Calculated properties

Task: estimate the sX-LDA result for rocksalt zinc sulphide.
Answer: calculated direct gap E_g,dir 3.158 eV
Measurements on ZnS (zincblende, F-43m) find a band gap of 3.68 eV (300 K).

Task: estimate the hybrid DFT (HSE06) result for Ba3RhC3N3 (P63/m).
Answer: calculated direct gap E_g,dir 1.552 eV

Task: estimate the DFT (r2SCAN) result for Ga4AlAs3Sb2 (Imm2) (+0.75% biaxial strain in the (100) plane).
Answer: calculated direct gap E_g,dir 0.489 eV

Task: estimate the DD-RSH-CAM result for carbon disulphide (P42/mnm) (ε_biax = +1.5% in the (001) plane).
Answer: calculated direct gap E_g,dir 6.011 eV

Task: estimate the vdW-DF-C09 result for Sn2PtPdS6 (Cm).
Answer: calculated direct gap E_g,dir 1.283 eV

Task: estimate the SCAN result for AlSiO3 (P-31m) (-1% uniaxial strain along [1-100]).
Answer: calculated direct gap E_g,dir 6.223 eV

Task: estimate the OFR2 result for HfCa6S8 (Fm-3m) (+1.5% uniaxial strain parallel to [111]).
Answer: calculated direct gap E_g,dir 2.406 eV

Task: estimate the GW (G0W0@r2SCAN) result for MnNa2SiSe4 (P-4) (+1% (100) biaxial strain, out-of-plane dimension fixed).
Answer: calculated direct gap E_g,dir 3.158 eV

Task: estimate the DFT (LDA) result for Ga4In2TeS3Se2 (Cm).
Answer: calculated direct gap E_g,dir 1.049 eV

Task: estimate the DD-RSH-CAM result for ordered Rb1.5KLi0.5As (R-3m) (using the Rb3K2LiSb2 cell parameters).
Answer: calculated direct gap E_g,dir 1.031 eV

Q: What does rVV10 give for C14H10P2 (P21/c)?
A: The calculated direct gap E_g,dir is 2.191 eV.

Task: estimate the hybrid DFT (HSE06) result for hafnia (P42/nmc) (under +4.5% shear between [001] and [110]).
Answer: calculated direct gap E_g,dir 6.492 eV, energy difference ΔE with respect to the unstrained lattice 1.614 meV/atom and σ_shear 1.067 GPa
Experimentally, unstrained HfO2 (monoclinic, P21/c) has a smallest direct gap of 5.61 eV (powder, 300 K, diffuse reflectance).

Task: estimate the DFT (r2SCAN) result for Cd2SnPb3Te6 (P3m1) (remark: doubtful: the gap is so narrow that the bands may be crossed or inverted).
Answer: calculated direct gap E_g,dir 0.396 eV

Q: What does DFT (LDA) give for Ge2H12B2N2 (P21/c) (at 3 GPa)?
A: The calculated direct gap E_g,dir is 3.367 eV.

Q: What does HLE17 give for ZnPb3Te4 (R-3m) (using the Pb3CdTe4 cell parameters)?
A: The calculated direct gap E_g,dir is 1.071 eV.

Q: What does hybrid DFT (HSE06) give for Ba2MgN6Si6O6 (R-3)?
A: The calculated direct gap E_g,dir is 5.822 eV.

Task: estimate the GW (G0W0@LDA) result for LiSr2CuO4 (P4/mmm).
Answer: calculated direct gap E_g,dir 2.369 eV

Q: What does rVV10 give for C22H19NOSe (P1)?
A: The calculated direct gap E_g,dir is 1.964 eV.

Q: What does TPSSh give for Tl2GeSe3 (P-1) (ε_biax = +1.5% in the (001) plane)?
A: The calculated direct gap E_g,dir is 1.978 eV.
In the lab, unstrained Tl2GeSe3 (triclinic, P-1) shows a band gap of 1.7 eV.

Q: What does evGW@r2SCAN give for Na3SF (Pm-3m)?
A: The calculated direct gap E_g,dir is 5.880 eV and the median photon energy hν for optical transitions is 9.836 eV.

Q: What does HSE06@PBE give for AlGa2Sb3 (Cm)?
A: The calculated direct gap E_g,dir is 0.800 eV.

Task: estimate the hybrid DFT (HSE06) result for ordered LiTa0.5Nb0.5O3 (R3).
Answer: calculated direct gap E_g,dir 5.198 eV

Task: estimate the hybrid DFT (HSE06) result for ordered K0.5Na0.5CuTe0.5Se0.5 (P-3m1) (under +1.8% shear between [11-20] and [1-100]).
Answer: calculated direct gap E_g,dir 0.796 eV

Task: estimate the DFT (LDA) result for C20H16Br2 (P-1).
Answer: calculated direct gap E_g,dir 3.328 eV